Computed values

formula  space group  case  theory  remark  result  expt.
B2 TiFe  -  at 2 GPa  PW91  doubtful  density of states within about 0.2 eV of the Fermi energy 0.304 states/eV per atom  -
NaCl-type ZnS  -  -  DFT (PBE)  -  average volume per atom 16.6 Å^3/atom  ZnS (10-layer polytype, P63mc): volume 19.76 Å³/atom (diffraction)
ZrGeSi2O8  No. 6  -  MACE-MPA-0 (machine-learned potential)  -  lowest zone-center optical phonon frequency (negative if imaginary) 144.9 1/cm  -
CaSb2O6  No. 162  fixed PbSb2O6 cell  GLLB-SC  -  direction-averaged hole mass mh (harmonic mean) 5.236 mₑ  -
K3Cl2Br  No. 139  -  PET-OMAD-S (machine-learned potential)  -  isotropic shear modulus μ (Hill approximation) 8.80 GPa; polycrystalline Young's modulus (Hill) 22.46 GPa; elastic modulus C11 28.13 GPa; elastic modulus C12 16.24 GPa; elastic modulus C13 5.87 GPa; elastic modulus C33 38.53 GPa  -
MgRu6As2P2  No. 38  +1% (001) biaxial strain  PET-MAD-S 1.6 (machine-learned potential)  -  average volume per atom 14.4 Å^3/atom  -
In3AlN3As  Pmmm  -  DFT (PBE)  -  average volume per atom 15.2 Å^3/atom  -
MnP-type NiSi  Pnma  at 6 GPa  PET-OMat-S (machine-learned potential)  doubtful: it relaxed to a cell whose proportions differ from the given one's by over 8%  average volume per atom 11.7 Å^3/atom  NiSi (Pnma) at ambient pressure: volume 12.09 Å³/atom (diffraction)